First-principles data

Task: estimate the hybrid DFT (HSE06) result for the (1 0 0) surface of orthorhombic Ti2Pd3 [Cmcm] (7.0 Å film).
Answer: theoretical electronic band gap 0.00 eV

Task: estimate the GW (G0W0@r2SCAN) result for orthorhombic PbSn2S2Se [Cmc21].
Answer: theoretical electronic band gap 1.10 eV

Task: estimate the HSE06+D3 result for a nanosheet of monoclinic In2Sb4Te9 [Cm] (1 layer).
Answer: theoretical electronic band gap 0.90 eV

Q: What does WC give for LiCd2GaS4 [I-42m]?
A: The theoretical electronic band gap is 1.91 eV.

Q: What does HSE06+D3 give for a nanosheet of monoclinic ZrPtSSe3 [Pm] (3 layers)?
A: The theoretical electronic band gap is 0.86 eV.

Q: What does HSE12 give for monoclinic IrSb2 [P21/c]?
A: The theoretical electronic band gap is 0.88 eV.
When it is measured, the band gap is 0.98 eV (polycrystal, from high-temperature transport measurements).

Task: estimate the DD-RSH-CAM result for TaNbO5 [Cm].
Answer: theoretical electronic band gap 5.77 eV

Q: What does hybrid DFT (HSE06) give for the (11-20) surface of Be2HgZnTe4 [P3m1] (8.3 Å film)?
A: The theoretical electronic band gap is 2.46 eV.

Q: What does hybrid DFT (HSE06) give for the (001) surface of V2MoGe6 [C222] (13.2 Å film)?
A: The theoretical electronic band gap is 0.00 eV.

Task: estimate the hybrid DFT (HSE06) result for orthorhombic Bi2S2Te [Fmmm].
Answer: theoretical electronic band gap 0.00 eV

Q: What does r2SCAN+D3(BJ) give for rhombohedral SiSbSe3 [R-3]?
A: The theoretical electronic band gap is 0.76 eV.

Task: estimate the DFT (r2SCAN) result for tetragonal Ta5Se4 [I4/m].
Answer: theoretical electronic band gap 0.00 eV

Task: estimate the hybrid DFT (HSE06) result for the (0 1 0) surface of orthorhombic IrPdSi2 [Pmc21] (18.2 Å film).
Answer: theoretical electronic band gap 0.00 eV

Task: estimate the hybrid DFT (HSE06) result for a (100) film of WB (about 10 Å thick).
Answer: theoretical electronic band gap 0.00 eV

Task: estimate the DFT (PBEsol) result for orthorhombic Ba2SrRuO5 [Immm].
Answer: theoretical electronic band gap 0.00 eV

Task: estimate the PBEsol+D3(BJ) result for the (1 0 0) surface of tetragonal SrGaAlS4 [P4/nbm] (11.0 Å film).
Answer: theoretical electronic band gap 2.76 eV